Computed values

Within HSE06, AgBiBr₂Se (space group Cmcm) is found to have a calculated minimum vertical gap between the valence and conduction bands of 1.30 eV.
BaO₃Te (space group R3c) was studied in HSE06, where its calculated minimum vertical gap between the valence and conduction bands equals 4.42 eV. When BaO3Te (P21/m) is measured, the smallest direct gap is 3.8 eV (powder, diffuse reflectance).
Bi₂Te₃ (space group P3̄m1) was studied in HSE06, where its calculated minimum vertical gap between the valence and conduction bands equals 1.06 eV. When Bi2Te3 (R-3m) is measured, the smallest direct gap is 0.18 eV.
AlLiMgO₃ (space group C2/m) was studied in HSE06, where its calculated minimum vertical gap between the valence and conduction bands equals 7.72 eV, its D_calc equals 3.51 g/cc and its formation energy ΔE_cp relative to the most competing phases equals 15 meV atom⁻¹.
Within HSE06, Mo2TeO8 (space group P-3m1) is found to have a calculated minimum vertical gap between the valence and conduction bands of 3.62 eV.
F₂ORbSc (space group P4/mmm) was studied in HSE06, where its calculated minimum vertical gap between the valence and conduction bands equals 5.44 eV.
low-cristobalite AlPO4 (space group C2221) was studied in HSE06, where its calculated minimum vertical gap between the valence and conduction bands equals 7.47 eV.
Within HSE06+D3, NbO2Cl (space group P21/m) is found to have a calculated minimum vertical gap between the valence and conduction bands of 4.19 eV, a D_calc of 3.72 g/cc and a formation energy ΔE_cp relative to the most competing phases of 19 meV atom⁻¹.